Calculated properties

1. GaPtSc in P63/mmc, No. 194, same cell size and shape as TiPtGa: BEEF-vdW (remark: without LO-TO splitting) ω_max(Γ) 313 cm⁻¹
2. Cu4Mo in R-3m, No. 166: DFT-PBEsol (remark: without LO-TO splitting) ω_max(Γ) 251 cm⁻¹
3. ordered Cd0.5Mg0.5S0.75Se0.25 in R3m, No. 160: DFT-r2SCAN (remark: without LO-TO splitting) ω_max(Γ) 374 cm⁻¹
4. half-Heusler HfPtGe in F-43m: DFT-HSE06 (remark: without LO-TO splitting) ω_max(Γ) 186 cm⁻¹
5. SnGeSi4 in Imm2, No. 44, at 1 GPa: DFT-PBEsol (remark: without LO-TO splitting) ω_max(Γ) 466 cm⁻¹
6. rock-salt indium nitride: DFT (LDA) (remark: without LO-TO splitting) ω_max(Γ) 288 cm⁻¹ [measured: InN (F-43m): highest zone-centre phonon 457 cm⁻¹ (film, Raman scattering)]
7. ordered Sn0.875Si0.125 in R3m, No. 160, (11-20) plane strained biaxially by +1.5%: PET-OMAD-S (machine-learned potential) (remark: without LO-TO splitting) ω_max(Γ) 300 cm⁻¹
8. MoBiN3 in Cmcm, No. 63: DFT-HSE06 (remark: without LO-TO splitting) ω_max(Γ) 935 cm⁻¹
9. Hg3ZnS2Te2 in Pmm2, -1.2% biaxial strain in the (001) plane: Stillinger-Weber (force field) (remark: without LO-TO splitting) ω_max(Γ) 416 cm⁻¹
10. ZrGe5N8 in R-3m, No. 166: DFT-r2SCAN (remark: without LO-TO splitting) ω_max(Γ) 852 cm⁻¹
11. InAgLaAl in F-43m, No. 216: DFT (LDA) (remark: without LO-TO splitting) ω_max(Γ) 160 cm⁻¹
12. YScSe2 in R3m: DFT-PBEsol (remark: without LO-TO splitting) ω_max(Γ) 252 cm⁻¹
13. TlPS2TeSe in P1: DFT-r2SCAN (remark: without LO-TO splitting) ω_max(Γ) 521 cm⁻¹
14. RbH2I in Pmmn, No. 59, same cell size and shape as CsH2I: rVV10 (remark: without LO-TO splitting) ω_max(Γ) 4205 cm⁻¹
15. CsAu2F3 in Immm: DFT-PBEsol (remark: without LO-TO splitting) ω_max(Γ) 497 cm⁻¹
16. Ga2CaSb2O7 in R32, No. 155: DFT-HSE06 (remark: without LO-TO splitting) ω_max(Γ) 882 cm⁻¹
17. Mg4Al in Immm: PET-OMAD-S (machine-learned potential) (remark: without LO-TO splitting) ω_max(Γ) 243 cm⁻¹
18. InCd2AgO4 in I-42m, No. 121, same cell size and shape as AgZn2InO4: SevenNet-0+D3(BJ) (machine-learned potential) (remark: without LO-TO splitting) ω_max(Γ) 630 cm⁻¹
19. Cu2SrSe2 in P-3m1, No. 164: DFT-HSE06 (remark: without LO-TO splitting) ω_max(Γ) 183 cm⁻¹
20. MoSi2-type Au2Al in I4/mmm: HSE12 (remark: without LO-TO splitting) ω_max(Γ) 195 cm⁻¹
21. Y2C3N6 in C2/m, No. 12: HISS (remark: without LO-TO splitting) ω_max(Γ) 2172 cm⁻¹
22. CdIn4P4Se in R3m: PET-OMat-S (machine-learned potential) (remark: without LO-TO splitting) ω_max(Γ) 313 cm⁻¹
23. Ni5TiP in P4/mmm, No. 123: DFT-HSE06 (remark: without LO-TO splitting) ω_max(Γ) 384 cm⁻¹
24. Zn2SiO4 (zinc silicate) in Fd-3m, No. 227: DFT-r2SCAN (remark: without LO-TO splitting) ω_max(Γ) 829 cm⁻¹
25. InSeF in C2/m: DFT (LDA) (remark: without LO-TO splitting) ω_max(Γ) 369 cm⁻¹
26. PtPdCr6N2 in Fm-3m, No. 225, sheared by +4.5% between the [001] and [110] axes: DFT-r2SCAN (remark: doubtful: the cells may be in different spin or electronic states, so their differences needn't come from the stated change; without LO-TO splitting) ω_max(Γ) 718 cm⁻¹
27. ThK2Br6 in P-31m, No. 162, uniaxial strain ∥ [11-20]: -1%: HSE06+D3(BJ) (remark: without LO-TO splitting) ω_max(Γ) 181 cm⁻¹
28. MoSSe in Cm, No. 8, (100) plane strained biaxially by +1.5%: HSE06+D3(BJ) (remark: without LO-TO splitting) ω_max(Γ) 460 cm⁻¹ [measured: MoSSe (P3m1): highest zone-centre phonon 442 cm⁻¹ (film, 1 layer, 10 K, Raman)]
29. Si3C2 in Cm, No. 8, (001) plane strained biaxially by -0.8%: DFT-r2SCAN (remark: without LO-TO splitting) ω_max(Γ) 949 cm⁻¹
30. ordered Sn0.25Si0.75 in Imm2, No. 44, uniaxial strain ∥ [001]: +0.8%: CHGNet 0.3.0 (machine-learned potential) (remark: without LO-TO splitting) ω_max(Γ) 353 cm⁻¹
31. BaMg2AsBi in P3m1, No. 156: PET-MAD-S 1.6 (machine-learned potential) (remark: without LO-TO splitting) ω_max(Γ) 258 cm⁻¹
32. ordered ZrTiAs0.5Sb0.5 in I4mm, No. 107: PET-OMAD-S (machine-learned potential) (remark: without LO-TO splitting) ω_max(Γ) 304 cm⁻¹